First-principles data

According to a fit to the RPA's screening (on r2SCAN's bands), V₃O₇(OH) (P2₁/m) has a screening wave vector of 1.37 Å⁻¹. At the DFT-r2SCAN level, Ba₂PdSn₆ (P-3m1) shows an E_f of -0.6 eV/atom. According to Ziman's formula (on r2SCAN's electron-phonon coupling, with PBEsol's spin-orbit correction), Ca2ScPt7As3 (I-4m2) has a phonon-limited TCR at 300 K of 0.351 % per K. According to DFT-r2SCAN, the (211) face of Dy₃Cu₃Sb₄ (I-43d) (remark: may be polar) has a surface energy per unit area of 1.1 J/m2. At the Boltzmann equation in r2SCAN+U level, TiNb₃O₆ (R-3) shows an off-diagonal share of the phonon thermal conductivity at 300 K in an r2SCAN+U BTE calculation of 2.53 %, a r2SCAN+U Boltzmann-transport phonon thermal conductivity anisotropy factor (highest/lowest direction) at T = 300 K of 1.18, a lattice thermal conductivity along the least conductive direction at 300 K (BTE, r2SCAN+U) of 11.60 W/(m·K), an average frequency-normalised phonon broadening at 300 K from r2SCAN+U Boltzmann transport calculations of 1.11 % and an average lattice thermal conductivity at 300 K (r2SCAN+U) of 12.3 W/(m·K). At the Boltzmann equation in r2SCAN+rVV10, with Hg's mass set to 9 level, stannite Cu2HgGeTe4 (I-42m) (temperature: 300, grain: 20, mass of: Hg, mass: 9.0) shows a r²SCAN BTE mode-averaged phonon linewidth normalized by frequency at 300 K with mass substitution on one element of 1.65 %, a share of κ_lat due to interband phonon tunnelling at 300 K (r2SCAN, Boltzmann equation, mass substitution on one element) of 1.49 %, a 4-phonon to total scattering rate ratio τ_4ph⁻¹/τ_tot⁻¹ for heat-carrying modes with one element's mass rescaled (phonon BTE, r2SCAN, 300 K) of 21.5 % and a phonon MFP at 50% κL accumulation at 300 K from the r2SCAN BTE with the atomic mass of one element modified of 74.4 nm. According to DFT-r2SCAN, the (11-1) face of K₃BAs₂ (C2/c) has an E_vac − E_VBM of 3.2 eV. According to r2SCAN+rVV10, Pt2InSe3 (P-3m1) has a compression modulus of 64 GPa. According to r2SCAN+rVV10, K₃SbS₄ (I-43m) has a net magnetization of 0.0 μB per atom. At the DFT-r2SCAN level, C54 TiSi2 (Fddd) shows a mass density of 4.12 g/cm3, a formation energy with respect to competing phases of 24 meV atom⁻¹, an atomization energy per atom of 5.19 eV/atom and a DOS at the Fermi level of 0.35 per eV per atom. When TiSi2 (Fddd) is measured, the density is 4.08 g/cm³ (X-ray density, X-ray diffraction). At the DD-RSH-CAM with spin-orbit coupling level, Cu2ZnGeSe2S2 (Pmn21) shows a theoretical Eg^dir − Eg (DD-RSH-CAM) of 0.00 eV. At the DFT-HSE06 level, beta-MgMoO₄ shows a theoretical electronic band gap of 5.2 eV. Measurements on it find an optical gap of 4.97 eV (the energy at which the edge's Urbach tails converge, from 100 to 500 K, by optical absorption, on a single crystal).